We ran GGA-PBEsol on the orthorhombic Al3AsSb2(010) surface [Imm2] (6.3 Å thin film) (remark: doubtful: it includes the strain energy of another functional's geometry) and found that its γ_surf is 0.66 J/m^2.

We ran GGA-PBEsol on the trigonal ordered InAs0.5P0.5(11-20) surface [P3m1] (4.2 Å thin film) and found that its γ_surf is 0.48 J/m^2.

We ran GGA-PBEsol on cubic CoCuAl [F-43m] (remark: without LO-TO splitting) and found that its highest optical phonon frequency at Γ is 311 cm⁻¹.

We ran PET-OMat-S (machine-learned potential) on Ni3Sn2Sb2 [C2/m] and found that its G_H is 39.69 GPa and its aggregate Young's modulus Y (VRH) is 105.0 GPa.

We ran HSE on CuI [P3m1] and found that its calculated direct gap E_g,dir is 2.848 eV. Measurements on CuI (zincblende, F-43m) find a band gap of 3.1 eV.

We ran rVV10 on a substitutional P impurity at the S site (site 7 of 7) in triclinic W2Mo2S7Te [P1] (substitution level 1/14) and found that its ΔE_sub is 1.72 eV.

We ran r²SCAN on a substitutional Hf impurity at the Zr site in tetragonal ZrCoNiSi2 [I-4m2] (substitution level 1/5) (remark: doubtful: it includes the strain energy of another functional's geometry) and found that its ΔE_sub is 0.33 eV.

When Cu substituting for Ni in half-Heusler NiMnSb [F-43m] (12.5% Cu) is calculated with PW91 (remark: doubtful: the average over energy may be far from the value at the Fermi level itself, and can even change the other way), the spin polarisation of the electronic states near the Fermi level is 68.95 %.

When a substitutional Hg impurity at the Ga site (site 3 of 3) in trigonal Ga3AlN3P [P3m1] (substitution level 1/12) is calculated with GGA-PBEsol, the cell length a is 3.318 angstrom, the c-axis lattice parameter is 11.26 angstrom, the ⟨d_NN⟩ (dopant site, 3-fold coordination) is 2.250 angstrom and the ΔV/V (per-atom volumes) is 1.721 %.

When a free-standing 2D crystal of β-tellurium(IV) oxide [Pbca] (2L) is calculated with HSE06@PBE, the calculated direct gap E_g,dir is 3.401 eV. Measurements on TeO2 (Pbca) find a band gap of 3.66 eV (nanostructure, 2 layers, scanning tunnelling spectroscopy).

When the thortveitite-type magnesium diarsenate(110) surface (10.3 Å thin film) is calculated with GGA-PBE, the E_vac − E_CBM is 4.50 eV.

When cubic ordered Al0.25In0.75As [P-43m] is calculated with DFT-LDA, the average volume per atom is 25.9 Å3/atom.